First-principles data

compound & space group & system & functional & remark & result & observed \\
\hline
SiO$_2$ & I4$_1$/amd & initial symmetry I41/amd & GGA-PBEsol & without LO-TO splitting & highest Γ-point phonon frequency 1233 1/cm & SiO2 (rutile (stishovite), P42/mnm): highest zone-centre phonon = 967 cm⁻¹ (Raman scattering) \\
MgSiO$_3$ & Pbca & +1.5% [010]/[001] shear strain & PET-OMat-S (machine-learned potential) & - & E(ε) − E(0) 0.515 meV/atom; shear stress 1.020 GPa & - \\
InBi & P$\bar{6}$m2 & - & GGA-PBEsol & - & atomic volume 28.6 Å3/atom & InBi (P4/nmm): volume = 29.88 Å³/atom (diffraction) \\
Cs$_2$Rb$_2$HgSb$_2$ & R$\bar{3}$m & (0001) plane strained biaxially by -1% & r²SCAN & - & electron band mass 0.29 mₑ & - \\
SnGe$_3$Se$_3$Te & Amm2 & (100) plane strained biaxially by +2%, remaining dimensions unchanged & HSE & - & theoretical min. direct gap 0.787 eV; median of the optical transition energies 2.341 eV; E(ε) − E(0) 5.883 meV/atom; mean in-plane stress (negative in compression) 1.898 GPa & - \\
LuMg$_2$La & Fm$\bar{3}$m & - & WC & - & electronic density of states near the Fermi level (within about 0.2 eV) 1.030 states/eV per atom; mean magnitude of the group velocity on the Fermi surface 3.219 10⁵ m/s & - \\
Mg$_2$AuInS$_4$ & I$\bar{4}$2m & - & r2SCAN+D3(BJ) & doubtful: it includes the strain energy of another functional's geometry & formation energy from the elements -1.06 eV atom⁻¹ & - \\
ZrSi$_4$C$_5$ & R3m & - & r²SCAN & - & hole effective mass m$_h$* harmonically averaged over directions 0.372 mₑ & - \\
VMn$_2$Ge & P4/mmm & - & GGA-PBEsol & - & a-axis lattice constant 3.965 Å; c 2.945 Å; calculated density 8.373 g/cm3; average nearest-neighbor distance 2.470 Å; shortest Ge–neighbor distance in the first coordination shell 2.470 Å; longest Ge–X distance (X = first-shell neighbor) 2.470 Å & - \\
CsNa2P & R3m & on the lattice of CsNa2As & HSE & - & theoretical min. direct gap 0.617 eV & - \\
PtAgF$_6$ & C2/m & - & OFR2 & - & electronic density of states near the Fermi level (within about 0.4 eV) 0.571 states/eV per atom & - \\
Mn4Ru8SbAs3 & Pm-3m & - & r²SCAN & - & net magnetization 1.00 μ_B/atom & - \\
wolframite InTaO$_4$ & - & uniaxial [100] strain of -3% & LAK & - & E(ε) − E(0) 5.441 meV/atom; stress along the uniaxial loading direction (positive for tension) -4.133 GPa & - \\
Ga$_7$N$_2$P$_5$ & I$\bar{4}$m2 & - & PET-OMat-S (machine-learned potential) & - & formation energy from the elements -0.29 eV atom⁻¹ & - \\
MnFe$_6$Co & Pmm2 & - & MEAM (force field) & - & lowest optical phonon frequency at Γ (imaginary shown as negative) 72.84 1/cm & - \\
Ga$_5$AlN$_3$As$_3$ & P3m1 & (0001) plane strained biaxially by +2.4%, remaining dimensions unchanged & PET-MAD-S 1.6 (machine-learned potential) & - & E(ε) − E(0) 12.63 meV/atom; mean in-plane stress (negative in compression) 4.829 GPa & - \\
Ti$_2$Si$_2$O$_7$ & C2/m & uniaxial [010] strain of +2.25% & GGA-PBEsol & - & a-axis lattice constant 6.309 Å; b-axis lattice constant 8.256 Å; c 4.749 Å; calculated density 3.623 g/cm3; average nearest-neighbor distance 1.702 Å; shortest Ti–neighbor distance in the first coordination shell 2.025 Å & - \\
CoB & I41/amd & - & PBEsol+DMFT & - & largest persistent d-electron local moment in the paramagnet 0.165 Bohr magnetons; highest instantaneous on-site magnetic moment of the d electrons 1.415 Bohr magnetons; m*/m$_{band}$ 1.376 & - \\
ordered Zn$_{0.5}$Hg$_{0.5}$Te & P2$_1$/m & - & r2SCAN+rVV10 & - & formation energy from the elements -0.25 eV atom⁻¹ & - \\
SrAuO$_2$ & P4/mmm & - & DFT-LDA & - & electronic density of states near the Fermi level (within about 0.2 eV) 0.121 states/eV per atom & - \\
CaGa$_4$O$_7$ & C2/c & uniaxial [010] strain of +1.5% & GGA-PBEsol & - & atomic volume 13.6 Å3/atom & unstrained CaGa4O7 (C2/c): volume = 13.36 Å³/atom (diffraction) \\
Ga$_2$Se$_2$Te & I4$_1$md & (100) plane strained biaxially by -0.5% & MACE-MPA-0 (machine-learned potential) & - & atomic volume 29.8 Å3/atom & unstrained Ga2Se2Te (I41md): volume = 28.26 Å³/atom (diffraction) \\
Na$_4$SrAs$_2$ & R$\bar{3}$m & - & PET-MAD-S 1.6 (machine-learned potential) & - & G$_{VRH}$ 18.27 GPa; Hill-averaged Young's modulus 45.16 GPa; C$_{11}$ 59.86 GPa; C$_{12}$ 22.11 GPa; C$_{13}$ 12.48 GPa; C$_{33}$ 46.80 GPa & - \\
PtCu & C2 & (100) plane strained biaxially by -3.6% & r²SCAN & - & E(ε) − E(0) 47.50 meV/atom; mean in-plane stress (negative in compression) -16.58 GPa & - \\
MnTaMoIr & P$\bar{4}$3m & - & PET-OMat-S (machine-learned potential) & - & aggregate shear-wave velocity V$_S$ 2.628 km s⁻¹; elastic-constant Debye temperature T$_D$ 351.8 K & - \\
WCrSi$_4$C$_6$ & P3m1 & - & MS0 & - & electronic density of states near the Fermi level (within about 0.4 eV) 0.190 states/eV per atom; spin polarization near the Fermi level 12.53 %; largest local spin magnetic moment μ$_{spin}$ 2.117 Bohr magnetons & - \\
Mn$_2$Rh$_5$Cu & I4/mmm & - & r²SCAN & not the ground state & net magnetization 0.10 μ_B/atom & - \\
Al4BP5 & I-4m2 & - & MACE-MPA-0 (machine-learned potential) & - & incompressibility 98 GPa & - \\
Pb$_2$H$_2$Cl$_4$ & P2$_1$/c & - & r2SCAN+rVV10 & - & mean first-shell distance at the Pb site 2.445 Å & - \\
CoCu & P-3m1 & at 10 GPa & GGA-PBEsol & - & a-axis lattice constant 2.441 Å; c 12.05 Å; calculated density 9.817 g/cm3; average nearest-neighbor distance 2.417 Å; shortest Co–neighbor distance in the first coordination shell 2.394 Å; longest Co–X distance (X = first-shell neighbor) 2.479 Å & - \\
HfSn$_2$TiS$_8$ & C2/m & (001) plane strained biaxially by +3.6% & HSE & - & theoretical energy gap 0.65 eV & - \\
WCoNi$_6$ & P4/mmm & - & EAM (force field) & - & incompressibility 197 GPa & - \\